{"formula": "ordered Mg0.2Hg0.8O", "sg": "#82", "xc": "DFT (r2SCAN)", "volume [Å³/atom]": 16.3}
{"formula": "B2 Co2 Mn1 Ni1", "sg": "#42", "case": "under +0.75% shear between [001] and [100]", "xc": "DFT-PBEsol", "remark": "without LO-TO splitting", "highest zone-center phonon [cm-1]": 562}
{"formula": "Cd7 S5 Te2", "sg": "#160", "xc": "DFT (r2SCAN)", "lowest optical phonon at the zone centre (negative if imaginary) [cm⁻¹]": 17.84, "mean lattice thermal conductivity at 300 K [W/(m K)]": 3.837, "lattice thermal conductivity across the c axis at 300 K [W/(m K)]": 4.414, "mean lattice thermal conductivity at 300 K with a single isotope of each element [W/(m K)]": 3.920}
{"formula": "B1 Ga2 In1 P4", "sg": "#160", "xc": "MACE-MPA-0 (machine-learned potential)", "formation energy [eV/atom]": -0.10}
{"formula": "ordered BeSe0.5S0.5", "sg": "#65", "xc": "hybrid DFT (HSE06)", "mean distance from Se to its 4 nearest neighbours [Å]": 2.224}
{"formula": "Nb2 Ni1 Pt1", "sg": "#123", "xc": "r2SCAN-L", "density of states within about 0.2 eV of the Fermi level [states/eV per atom]": 0.787}
{"formula": "As2 Hg1 S4", "sg": "#12", "xc": "DFT (r2SCAN)", "volume [Å³/atom]": 23.6}
{"formula": "ordered Cd0.25Zn0.75S", "sg": "#38", "case": "keeping the MgZn3S4 lattice", "xc": "DD-r2SCANH", "calculated smallest direct gap [eV]": 3.515, "experimental value": "Cd0.25Zn0.75S (alloy, P63mc): band gap = 3.2 eV (film, optical absorption)"}